At the OFR2 level, L12 FePd3 (space group Pm-3m) (+3% biaxial strain in the (110) plane) shows a magnetization M of 1.08 Bohr magnetons per atom. Experimentally, unstrained FePd3 (Pm-3m) has a saturation moment per atom of 1.147 μB (experimental moment per unit cell).
According to DFT (r2SCAN), tetragonal MgPt2Zn (space group P4/mmm, no. 123) has an atomic volume of 14.7 Å^3/atom.
At the DFT (r2SCAN) level, trigonal AuCu (space group P-3m1, no. 164) shows a resistivity ρ at 300 K of 4.7 μΩ-cm. In the lab, AuCu (Fm-3m) shows a resistivity of 14 μΩ cm (atomically disordered).
At the DFT-PBEsol level, cubic Mg3O4Zn (space group P-43m, no. 215) (external pressure of 16 GPa) shows an atomic volume of 10.7 Å^3/atom.
At the hybrid DFT (HSE06) level, ScGaCO (space group R-3m) (on the lattice of ScAlCO) shows a theoretical E_g^dir of 2.373 eV.
At the DFT (r2SCAN) level, hexagonal CaHgO2 (space group P63/mmc, no. 194) shows a ΔH_f of -1.92 eV atom⁻¹.
According to DFT (r2SCAN), trigonal Hg2SSe (space group P3m1, no. 156) has a total energy with respect to the I-42d structure of 7.80 meV/atom.
According to rVV10, CaAl2S4 (space group R-3m) has a minimum optical phonon frequency ω_min at the Γ point (imaginary modes negative) of 57.54 cm-1.
According to DFT-PBEsol, tetragonal Ag2MgS4Si (space group P-42m, no. 111) has a minimum optical phonon frequency ω_min at the Γ point (imaginary modes negative) of 31.02 cm-1, an isotropic average of the lattice thermal conductivity tensor at 300 K of 1.336 W/mK, a κ_L perpendicular to c at 300 K of 1.512 W/mK and an isotropic average of the lattice thermal conductivity tensor at 300 K in the absence of isotopic disorder of 1.341 W/mK.
At the DD-r2SCANH level, ThSe2Cl2 (space group C2/m) (+3% biaxial strain in the (001) plane) shows a theoretical electronic band gap of 2.65 eV.
At the r2SCAN+D3(BJ)-ATM level, Y3CuSnS7 (space group P63) (+3% biaxial strain in the (0001) plane, other dimensions held) shows a ⟨ε_∞⟩ of 6.816 and a zero-frequency electronic refractive index (directional average) of 2.611.
According to DFT-PBEsol, hexagonal CrS (chromium(II) sulfide) (space group P63/mmc, no. 194) (remark: not the ground state) has a minimum optical phonon frequency ω_min at the Γ point (imaginary modes negative) of 190.3 cm-1.
At the WC level, Sr2Ge3Al5 (space group P-4m2) (remark: doubtful) shows a N(E) within ~0.2 eV of E_F of 0.414 states/eV per atom.
According to vdW-DF, monoclinic Cu2O4SiZn (space group C2/m, no. 12) has an atomic volume of 11.2 Å^3/atom.
According to TASK, orthorhombic Ga2HfZr3 (space group Fmm2, no. 42) has a N(E) within ~0.2 eV of E_F of 0.830 states/eV per atom.
According to DFT-PBEsol, cubic CdPt4Sc (space group F-43m, no. 216) has a ν (Hill average) of 0.326, an isotropic aggregate V_P of 4.441 km s⁻¹, a transverse wave speed c_T in a polycrystalline solid of 2.256 km s⁻¹ and a Debye temperature from elastic constants of 292.2 K.